Computed values

PBE+D3(BJ) gives rhombohedral Al2GaInO6 in R3 (under biaxial strain of -3% in the (10-10) plane, other dimensions fixed) (remark: doubtful) a harmonic mean of the directional hole effective masses of 1.718 m₀. HSE06@PBE gives rhombohedral InGaS$_2$ in R3m, rhombohedral (biaxially strained by -2% in the (0001) plane) a theoretical electronic band gap of 2.1 eV. PBE gives α′-Ag3In in Pm-3m (+1% biaxial strain in the (110) plane) an electronic density of states near the Fermi level (within about 0.2 eV) of 0.290 states/eV per atom and an average electron speed at the Fermi level of 12.36 10⁵ m/s. HSE06 predicts that zinc-blende ZnS in F-43m (+2% biaxial strain in the (111) plane) has a theoretical electronic band gap of 2.7 eV. In the lab, unstrained ZnS (sphalerite, F-43m) shows a band gap of 3.54 eV (298 K). r²SCAN predicts that monoclinic Ti$_8$CN$_3$ in P2/m, monoclinic (ε = +4.5% along [010], all other strain components zero) has a ⟨d$_{NN}$⟩ of 2.082 Å, a minimum first-shell distance around C of 2.104 Å and a first-shell C bond distance (max.) of 2.147 Å. PET-OMat-S+D3(BJ) (machine-learned potential) predicts that hexagonal WMoTe$_4$ in P$\bar{6}$m2, hexagonal has a volume of 24 Å3/atom. PBEsol predicts that orthorhombic Co$_2$Ni$_3$Si$_{10}$ in Immm, orthorhombic has a lattice parameter along the a axis of 3.779 Å, a cell length b of 5.334 Å, a cell parameter along the c axis of 18.88 Å, a mass density of 5.018 g/cc, a ⟨d$_{NN}$⟩ of 2.298 Å and a minimum first-shell distance around Si of 2.283 Å. LDA gives trigonal In$_4$GaAlN$_6$ in P3m1, trigonal (ε = +2% along [11$\bar{2}$0], all other strain components zero) (remark: doubtful: the gap is so narrow that the bands may be inverted) a harmonic mean of the directional hole effective masses of 0.143 m₀. LDA gives monoclinic Ge$_4$SSe$_3$ in Pm, monoclinic (6 GPa) a volume of 19 Å3/atom. HSE06 gives rhombohedral Na$_2$SiMoO$_6$ in R$\bar{3}$, rhombohedral a theoretical electronic band gap of 2.8 eV. GFN1-xTB (tight binding) predicts that Si2CN4 in Aea2 (+1.2% biaxial strain in the (001) plane) has a volume of 15 Å3/atom. PBE gives tetragonal NiCuAl$_2$ in P4/mmm, tetragonal (biaxially strained by -1.5% in the (110) plane) an electronic density of states near the Fermi level (within about 0.2 eV) of 0.228 states/eV per atom, an average electron speed at the Fermi level of 9.248 10⁵ m/s, an energy relative to the unstrained structure of 5.103 meV/atom and a half-trace of the in-plane stress tensor (compression negative) of -4.420 GPa. PBEsol gives stishovite (SiO$_2$) in P4$_2$/mnm, tetragonal (12 GPa) a volume of 8 Å3/atom. In experiments on SiO2 (P42/mnm) at ambient pressure, the volume is 7.75 Å³/atom (diffraction). TPSS predicts that tetragonal Mg$_3$Zn$_2$O$_5$ in I4/mmm, tetragonal has a theoretical E$_g$^dir of 3.211 eV. PBEsol predicts that RbKAu2 in Fm-3m (at 2 GPa) (remark: without LO-TO splitting) has a top zone-centre optical mode of 125 cm^-1. PBE predicts that cubic PbHfO3 in Pm-3m has an electron band mass of 0.28 m₀.